| Crystal | Space group | Case | experimental value | Functional | Result |
|---|---|---|---|---|---|
| Cs2BaPb2Te4 | No. 12 | +1.2% shear strain between [001] and [010] | - | DFT (PBEsol) | calculated minimum direct band gap 0.833 eV |
| Sr4TaVN2O6 | Amm2 | - | - | hybrid DFT (HSE06) | calculated minimum direct band gap 2.441 eV; median of the energy distribution of optical transitions 7.800 eV |
| RhTeCl | No. 12 | - | band gap = 0.7 eV (295 K, transmission EELS excitation onset) | evGW0@PBEsol | calculated minimum direct band gap 1.308 eV |
| Bi2Te3 | No. 164 | -2% biaxial strain in the (0001) plane | unstrained Bi2Te3 (R-3m): smallest direct gap = 0.18 eV, hole mass = 0.21 m_e (300 K) | HSE06+D3 | calculated minimum direct band gap 1.207 eV; hole effective mass (harmonic mean over directions) 0.463 mₑ; strain energy per atom 5.612 meV/atom; average of the two in-plane principal stresses (tension taken as positive) -1.448 GPa |
| BiPSe3 | P21/m | on the lattice of BiAsSe3 | - | PBEsol+D3(BJ) | calculated minimum direct band gap 0.603 eV |
| Xe | No. 229 | at 4.5 GPa | Xe (Fm-3m) at ambient pressure: band gap = 9.3 eV (exciton series limit in absorption and reflection) | HSE06+D3 | calculated minimum direct band gap 7.702 eV |
| C18H10O2 | P21/c | - | - | HSE06+D3(BJ) | calculated minimum direct band gap 3.587 eV |
| anticotunnite Li2O | - | +0.75% uniaxial strain along [001] | - | r2SCAN0 | calculated minimum direct band gap 8.853 eV |